Simulation summary

At the DFT-r2SCAN level, AlMoMn in P4/nmm, #129 shows a heat of formation of 0.0 eV per atom.
According to QSGW, AlPS2Te2 in P1, #1 has a calculated energy gap of 2.2 eV.
At the r2SCAN+D3(BJ) level, orthorhombic CuGeO3 in Pmma (-1.5% uniaxial strain along [010]) (remark: not the ground state; without LO-TO splitting) shows a highest optical phonon frequency at Γ of 869 cm-1. Experimentally, unstrained CuGeO3 (orthorhombic, non-dimerized, Pmma) has a highest zone-centre phonon of 890.9 cm⁻¹ (single crystal, inelastic neutron scattering).
At the DFT-PBEsol level, Ba4Zr3O10 in I4/mmm (remark: doubtful) shows an orientationally averaged effective hole mass (harmonic average) of 1.442 m_e.